Simulation summary

Calculations on NaCl-type YbSe with vdW-DF2 yield a lattice constant a of 6.043 Å. Experimentally, it has a = 5.93 Å.

Calculations on orthorhombic Ca2Ge with vdW-DF-cx yield a volume of 27.0 Å³/atom. Experimentally, Ca2Ge (P63mc) has a volume of 31.39 Å³/atom (diffraction).

Calculations on Tl6SeI4 [P4/mnc] with vdW-DF3-opt2 yield a volume of 36.9 Å³/atom. In the lab, it shows a volume of 37.04 Å³/atom (diffraction).

With TASK, we obtain for LaCuOSe [P4/nmm] (on the r2SCAN structure) a theoretical band gap of 2.33 eV. In the lab, it shows a band gap of 2.8 eV (powder, diffuse reflectance absorption edge).

With PBE+D3, we obtain for Be2SiO4 [R-3] an electronic permittivity of 2.88.

With HSE06+D3, we obtain for marcasite-type FeSe2 a volume of 15.8 Å³/atom. When it is measured, the volume is 16.48 Å³/atom (50 K, diffraction).

With HSEsol, we obtain for fluorite-type Ga2Au an elastic constant C33 of 116 GPa, an elastic constant C44 of 38.0 GPa and an elastic constant C66 of 38.0 GPa.

With revTPSS, we obtain for PbHfO3 (lead hafnium oxide) [Pbam] a theoretical least direct gap of 2.64 eV. Measurements on it find a band gap of 3.4 eV (perovskite, optical measurement).